* trigonal VMgSrF₆ [P3̄1c]: r²SCAN+U site-projected magnetic moment of V 2.28 μ_B
* monoclinic V₂PuHgO₈ [C2/m]: r²SCAN site-projected magnetic moment of Pu 3.53 μ_B, site-projected magnetic moment of V 0.03 μ_B
* rhombohedral Rh₄NiGe₂ [R3̄m]: r²SCAN site-projected magnetic moment of Ni 0.98 μ_B
* triclinic Rh₂Ni₁₃ [P1̄]: r²SCAN site-projected magnetic moment of Rh 0.79 μ_B
* tetragonal GaZn₃Mg₄Ba₂ [P4̄m2]: r²SCAN site-projected magnetic moment of Ba 0.04 μ_B
* tetragonal NiCuTl₂Cl₆ [I4/mmm]: r²SCAN+U site-projected magnetic moment of Cu -0.50 μ_B, site-projected magnetic moment of Ni 1.62 μ_B
* TiCoNiGa [F-43m]: r²SCAN site-projected magnetic moment of Ti 0.04 μ_B, site-projected magnetic moment of Co 1.41 μ_B, site-projected magnetic moment of Ni 0.61 μ_B
* Pd4Pt3Cu [C2/m]: r²SCAN site-projected magnetic moment of Cu 0.05 μ_B
* monoclinic GdS₂H₂Br [P2₁/m]: r²SCAN+rVV10 site-projected magnetic moment of Gd 6.99 μ_B
* tetragonal RhCo₄Hf₅ [P4/mmm]: r²SCAN site-projected magnetic moment of Rh 0.19 μ_B
* tetragonal Co₃Mn [I4/mmm]: r²SCAN site-projected magnetic moment of Mn 3.34 μ_B [observed: Co0.75Mn0.25 (alloy, Fm-3m): ordered moment = 0.21 μB (for Mn, average moment)]
* tetragonal Zn₄ZrSc₃ [P4/mmm]: r²SCAN site-projected magnetic moment of Zr 0.15 μ_B
* cubic Cr₄AlS₈ [F4̄3m]: r²SCAN site-projected magnetic moment of Cr 2.65 μ_B
* rhombohedral CeNa₂KI₆ [R3]: r²SCAN+U site-projected magnetic moment of Ce 1.03 μ_B
* PuBr2Cl4 [C2/m]: r²SCAN+rVV10 site-projected magnetic moment of Pu 3.93 μ_B
* orthorhombic rhodium vanadate [Cmmm]: r²SCAN site-projected magnetic moment of Rh -0.09 μ_B, site-projected magnetic moment of V 0.39 μ_B
* orthorhombic RhZnCa₂O₅ [Cmc2₁]: r²SCAN site-projected magnetic moment of Rh 0.47 μ_B
* PuAm4O10 [I4/mmm]: r²SCAN site-projected magnetic moment of Pu 3.52 μ_B
* orthorhombic Pt₂Pd₃Fe₃ [Pmmm]: r²SCAN site-projected magnetic moment of Pt 0.43 μ_B
* NiRh4ZnGa2 [P4/mmm]: r²SCAN site-projected magnetic moment of Ni 1.14 μ_B, site-projected magnetic moment of Rh 0.32 μ_B
* Sc3NpS6 [P21/m]: r²SCAN site-projected magnetic moment of Np 3.64 μ_B
* rhombohedral PuYbO₄ [R3̄m]: r²SCAN site-projected magnetic moment of Yb -0.91 μ_B, site-projected magnetic moment of Pu 2.86 μ_B
* trigonal VSnMgF₆ [P3̄1c]: r²SCAN+U site-projected magnetic moment of V 2.28 μ_B
* monoclinic FeRu₂(CO)₆Cl₆·2H₂O [P2₁/c]: r²SCAN+U+rVV10 site-projected magnetic moment of Fe 3.46 μ_B